## monoclinic Li2SrCaCuPN4 (P2_1)
HSE06 results
volume: 12 Å³ per atom

## rhombohedral CdSnF6 (R-3)
r²SCAN+rVV10 results
volume: 14 Å³ per atom
measured: volume = 15.06 Å³/atom (diffraction)

## monoclinic Ba5Ti4O11(O2)2 (C2/m)
r²SCAN+rVV10 results
volume: 13 Å³ per atom

## trigonal NbTeSe (P-3m1)
r²SCAN+rVV10 results
volume: 25 Å³ per atom

## orthorhombic Y2W3O12
r2SCAN results
volume: 21 Å³ per atom

## tetragonal LiAgHgGeSe4 (I-4)
r²SCAN+rVV10 results
volume: 25 Å³ per atom

## tetragonal Pb26CrSe27 (I4/mmm)
r2SCAN results
volume: 29 Å³ per atom

## triclinic CoTa2F12·2H2O (P-1)
r²SCAN+U+rVV10 results
volume: 12 Å³ per atom

## Y2TeO6 (P42/mnm)
r2SCAN results
volume: 14 Å³ per atom
measured: Y2TeO6 (P212121): volume = 13.08 Å³/atom (293 K, diffraction)

## trigonal CuHf3S6 (P31m)
r2SCAN results
volume: 21 Å³ per atom

## Li13CuZr7N14 (P3)
r2SCAN results
volume: 10 Å³ per atom

## Sc2Ru3Si (P63/mmc)
r2SCAN results
volume: 16 Å³ per atom

## orthorhombic Ba16LaCu7TaTe7O48 (Cmmm)
r²SCAN+U results
volume: 14 Å³ per atom

## tetragonal Hf2Te (P4/nmm)
r2SCAN results
volume: 25 Å³ per atom

## trigonal Au2Ti4N3 (P-3m1)
r2SCAN results
volume: 12 Å³ per atom

## Cs3Ga2BTe2S4 (C2/c)
r²SCAN+rVV10 results
volume: 37 Å³ per atom